{"formula": "AlZn₃AgTeS₄", "sg": "P1, No. 1", "xc": "HSE06", "calculated direct band gap [eV]": 2.93, "calculated band-gap energy (incl. SOC) [eV]": 2.86}
{"formula": "PtSr₄O₆", "sg": "R-3c, No. 167", "xc": "PBEsol", "calculated direct band gap [eV]": 2.25}
{"formula": "caesium magnesium phosphate (CsMgPO₄)", "sg": "Pnma, No. 62", "xc": "HSE06", "calculated direct band gap [eV]": 6.18, "ρ_calc [g/cc]": 3.42, "energy above the lowest-energy combination of other phases [meV/atom]": -58}
{"formula": "ThCu₂K₂S₄", "sg": "C2/m, No. 12", "experiment": "optical gap 2.17 eV (at an unstated temperature, by optical spectroscopy)", "xc": "HSE06", "calculated direct band gap [eV]": 2.09, "calculated band-gap energy (incl. SOC) [eV]": 2.09, "ρ_calc [g/cc]": 4.45, "energy above the lowest-energy combination of other phases [meV/atom]": 2}